Simulation summary

In$_6$AlP$_7$ [R3m, no. 160] | PET-OMAD-S (machine-learned potential) | bulk elastic modulus 66 GPa
Ta5W4Ni [P4/mmm] | PET-OMat-S (machine-learned potential) | bulk elastic modulus 227 GPa
YCu [Cmcm], on the lattice of YAu | PET-OMat-S (machine-learned potential) | bulk elastic modulus 41 GPa; vs experiment: unstrained YCu (Pm-3m): bulk modulus = 70.5 GPa (single crystal, from single-crystal elastic constants)
YZn$_2$Al [P6$_3$/mmc, no. 194] | PBEsol | bulk elastic modulus 80 GPa
Ag2PbTe3 [Cmc21] | SevenNet-0 (machine-learned potential) | bulk elastic modulus 31 GPa
Mn2Pt2Ni7 [C2/m] | PET-OMat-S (machine-learned potential) | bulk elastic modulus 175 GPa
Y$_3$PdNiCuAl$_3$ [P$\bar{6}$, no. 174] | HSE06 | bulk elastic modulus 90 GPa
NaBiZr2O6 [C2/m] | PBEsol | bulk elastic modulus 46 GPa